Simulation summary

With vdW-DF-cx, we obtain for a (010) slab of ordered Sc$_{0.5}$In$_{0.5}$N (C2/m) (8.1 Å thick layer) an E$_{vac}$ − E$_F$ of 4.05 eV.

Calculations on the (010) surface of CoNiCuSn (P21/m) (6.4 Å film) with GGA-PBE yield an E$_{vac}$ − E$_F$ of 4.54 eV.

With GGA-PBE, we obtain for a (010) slab of TiTaNbC$_3$ (Imm2) (6.7 Å thick layer) an E$_{vac}$ − E$_F$ of 3.46 eV.

Calculations on the (010) surface of VCo2NiSi2 (P21/m) (7.1 Å film) with GGA-PBE yield an E$_{vac}$ − E$_F$ of 4.54 eV.

Calculations on a (11-20) slab of ordered AlP$_{0.5}$As$_{0.5}$ (R-3m) (9.1 Å thick layer) with GGA-PBE yield an E$_{vac}$ − E$_F$ of 4.73 eV.

With GGA-PBE, we obtain for a (110) slab of MnNiAl$_2$ (P4/mmm) (7.9 Å thick layer) an E$_{vac}$ − E$_F$ of 4.64 eV.

With GGA-PBEsol, we obtain for a (100) slab of CoPtNi (P4/nmm) (5.3 Å thick layer) an E$_{vac}$ − E$_F$ of 5.22 eV.

With r2SCAN+SOC, we obtain for a (001) slab of B31 RhGe (9.7 Å thick layer) an E$_{vac}$ − E$_F$ of 4.67 eV.

With r2SCAN+rVV10, we obtain for a (010) slab of FeCoB$_2$ (Amm2) (7.2 Å thick layer) (remark: doubtful) an E$_{vac}$ − E$_F$ of 4.66 eV.

Calculations on a two-dimensional structure of TiSnS$_2$Se$_2$ (P2/m) (thickness 1 layer) with PBE+D3(BJ) yield an E$_{vac}$ − E$_F$ of 5.83 eV.

Calculations on a slab model of the (110) surface of CoSi$_2$ (t ≈ 9 Å, outermost Si atoms replaced with Mo) with r²SCAN (remark: doubtful) yield an E$_{vac}$ − E$_F$ of 4.97 eV.

With GGA-PBE, we obtain for a slab model of the (001) surface of ZrC (t ≈ 12 Å, outermost Zr atoms replaced with Ta) an E$_{vac}$ − E$_F$ of 3.81 eV.

Calculations on the (010) surface of Rh2Cu3Al5 (Cm) (8.2 Å film) with GGA-PBE yield an E$_{vac}$ − E$_F$ of 4.58 eV.

Calculations on a (010) slab of CoNiCuAl$_3$ (Amm2) (8.2 Å thick layer) with vdW-DF-cx yield an E$_{vac}$ − E$_F$ of 4.63 eV.

With GGA-PBE, we obtain for a slab model of the (110) surface of PtNiGeSi (~7 Å thick ({110} of the parent tetragonal lattice)) an E$_{vac}$ − E$_F$ of 4.88 eV.

Calculations on the (001) surface of B20 PtAl (P213) (9.7 Å film) with PW91 yield an E$_{vac}$ − E$_F$ of 4.53 eV.

With GGA-PBE, we obtain for a (11-20) slab of Ca$_2$P (R-3m) (10.4 Å thick layer) an E$_{vac}$ − E$_F$ of 2.96 eV.

Calculations on the (11-20) surface of Ge6SiC (P3m1) (7.7 Å film) with GGA-PBE yield an E$_{vac}$ − E$_F$ of 4.36 eV.

With GGA-PBE, we obtain for a (0001) film of Nb2Mn (about 11 Å thick ({111} on the underlying cubic axes)) an E$_{vac}$ − E$_F$ of 3.43 eV.

With LDA, we obtain for the (110) surface of Ti4CN3 (P4/mmm) (8.5 Å film) an E$_{vac}$ − E$_F$ of 3.44 eV.

Calculations on a (100) slab of AgCuNiSn (Pmn2$_1$) (8.7 Å thick layer) with GGA-PBE yield an E$_{vac}$ − E$_F$ of 4.53 eV.

Calculations on a (110) film of Sn (about 10 Å thick, with Ge for the outermost Sn) with GGA-PBE yield an E$_{vac}$ − E$_F$ of 4.51 eV.

With r²SCAN, we obtain for a (001) slab of TiGeSi (C2/c) (4.3 Å thick layer) an E$_{vac}$ − E$_F$ of 3.82 eV.

With GGA-PBE, we obtain for a (11-20) slab of CoNi$_2$Si$_6$ (P-3m1) (3.8 Å thick layer) an E$_{vac}$ − E$_F$ of 4.60 eV.

Calculations on a sheet of C (R-3m) (5 layers) with rev-vdW-DF2 yield an E$_{vac}$ − E$_F$ of 4.45 eV. As measured, C (graphene, P63/mmc) has a work function of 4.34 eV (monolayer, film).

With GGA-PBEsol, we obtain for the (100) surface of GaAl5 (C2/m) (12.1 Å film) an E$_{vac}$ − E$_F$ of 4.25 eV.

Calculations on a (110) slab of ordered CuIn$_{0.5}$Al$_{1.5}$ (Fmm2) (8.8 Å thick layer) with GGA-PBE yield an E$_{vac}$ − E$_F$ of 4.14 eV.

With GGA-PBE, we obtain for the (010) surface of WZrSi2 (Pmc21) (20.0 Å film) an E$_{vac}$ − E$_F$ of 3.46 eV.

Calculations on the (110) surface of zinc-blende HfC (F-43m) (8.9 Å film) with GGA-PBE (remark: doubtful) yield an E$_{vac}$ − E$_F$ of 3.07 eV. In the lab, HfC (Fm-3m) shows a work function of 3.4 eV.

With GGA-PBEsol, we obtain for the (11-20) surface of GaAl4P3Sb2 (R3m) (6.1 Å film) an E$_{vac}$ − E$_F$ of 5.09 eV.

With GGA-PBE, we obtain for a (100) slab of VO$_2$(R) (6.9 Å thick layer) an E$_{vac}$ − E$_F$ of 5.78 eV. When VO2 (P21/c) is measured, the work function is 4.81 eV.

With LDA, we obtain for a (110) slab of Al$_2$CoCu (P4/mmm) (8.0 Å thick layer) an E$_{vac}$ − E$_F$ of 4.88 eV.